Calculated properties

When Li₃La₄CuO₄Te₄ (space group No. 111) is calculated with DFT (r2SCAN), the average volume per atom is 21.3 Å³/atom.
When Pt₂₇Cu₅ (space group No. 139) is calculated with DFT (r2SCAN), the average volume per atom is 14.8 Å³/atom.
When MoTc₂Ge (space group No. 225) is calculated with DFT (r2SCAN), the average volume per atom is 14.4 Å³/atom.
When Th₂Ni₂In (space group No. 65) is calculated with DFT (r2SCAN), the average volume per atom is 22.1 Å³/atom.
When CsBiF₆ (caesium hexafluorobismuthate) (space group No. 148) is calculated with DFT (r2SCAN), the average volume per atom is 18.8 Å³/atom. Measurements on it find a volume of 18.78 Å³/atom (diffraction).
We ran r2SCAN+rVV10 on LiZn2InSeS3 (space group Pmn21) and found that its average volume per atom is 21.6 Å³/atom.
We ran DFT (LDA) on Zr₇W₂Ge₂C₈ (space group No. 194) and found that its average volume per atom is 12.9 Å³/atom.
When Ni4Al3Ge (space group Im-3m) is calculated with DFT (r2SCAN), the average volume per atom is 11.8 Å³/atom.
When NbGaAlGe (space group No. 119) is calculated with DFT (r2SCAN), the average volume per atom is 15.9 Å³/atom.
We ran hybrid DFT (HSE06) on Sr7CrTa4V4O24 (space group Cmm2) and found that its average volume per atom is 12.5 Å³/atom.
We ran DFT (PBEsol) on Sr₅ZrNb₃Te₆ (space group No. 139) and found that its average volume per atom is 30.5 Å³/atom.
When Cs₂SnWN₄ (space group No. 44) is calculated with r2SCAN+rVV10, the average volume per atom is 25.6 Å³/atom.
We ran r2SCAN+rVV10 on Li₁₂Cu₁₀Te₁₁ (space group No. 5) and found that its average volume per atom is 18.8 Å³/atom.
We ran HSE06+D3 on Cu₂HfCl₆ (space group No. 148) and found that its average volume per atom is 22.4 Å³/atom.
We ran DFT (PBEsol) on CsCuTeS₇ (space group No. 4) and found that its average volume per atom is 28.7 Å³/atom.
When KLa2Te3 (space group P63/mmc) is calculated with DFT (PBEsol), the average volume per atom is 35.7 Å³/atom.
When Ti₄Co₇Si₄ (space group No. 215) is calculated with DFT (r2SCAN), the average volume per atom is 12.1 Å³/atom.
We ran r2SCAN+rVV10 on NaMg₂Al₂SbTe₄ (space group No. 8) and found that its average volume per atom is 32.7 Å³/atom.
When Ba₂P (space group No. 194) is calculated with r2SCAN+rVV10, the average volume per atom is 48.4 Å³/atom.
We ran DFT (r2SCAN) on Zn3C4H4Cl6 (space group P-1) and found that its average volume per atom is 17.3 Å³/atom.
When Ba2CuWO6 (space group I4/mmm) is calculated with DFT (r2SCAN), the average volume per atom is 13.5 Å³/atom. When Ba2CuWO6 (I4/m) is measured, the volume is 13.37 Å³/atom (diffraction).
We ran DFT (r2SCAN) on cubic tin(IV) oxide (space group No. 205) and found that its average volume per atom is 11.1 Å³/atom. In experiments on SnO2 (P42/mnm), the volume is 11.91 Å³/atom (diffraction).
When Sc₃As₂ (space group No. 62) is calculated with DFT (r2SCAN), the average volume per atom is 20.4 Å³/atom. When it is measured, the volume is 20.49 Å³/atom (diffraction).
When K₃TaTe₄ (space group No. 217) is calculated with r2SCAN+rVV10, the average volume per atom is 37.8 Å³/atom.